Computed values

Formula & Space group & Theory & Remark & Compression modulus [GPa] & experiment \\
\hline
Ru3AgNi2 & P3m1 & PET-OMat-S (machine-learned potential) & - & 201 & - \\
Ra2YSbO6 & Fm-3m & BEEF-vdW & - & 124 & - \\
CaRh2GaGe & I4mm & PET-OMat-S (machine-learned potential) & - & 94 & - \\
SrWO4 & P2/c & PBEsol & - & 86 & SrWO4 (scheelite, I41/a): bulk modulus 63 GPa (powder, ADXRD in diamond-anvil cell) \\
ZnPb3S4 & C2/m & r2SCAN & doubtful: it relaxed to a cell whose proportions differ from the given one's by over 8% & 27 & - \\
TiNi2Si & Fm-3m & MACE-MPA-0 (machine-learned potential) & - & 185 & - \\
Au4Ag2ZnCd & I4/mmm & PBEsol & - & 137 & - \\
Sc3Ni2Ga & P4/mmm & PET-OMat-S (machine-learned potential) & - & 95 & - \\
NbRuIrCu & Pmmm & MACE-MPA-0 (machine-learned potential) & - & 288 & - \\
Sr2Mg2CdAgSn4 & C222 & r2SCAN & - & 47 & - \\
AlAsO4 & I-4 & PBEsol & - & 22 & AlAsO4 (trigonal, P3121): bulk modulus 36 GPa \\
ZnScAlSSe3 & P1 & PBEsol & - & 33 & - \\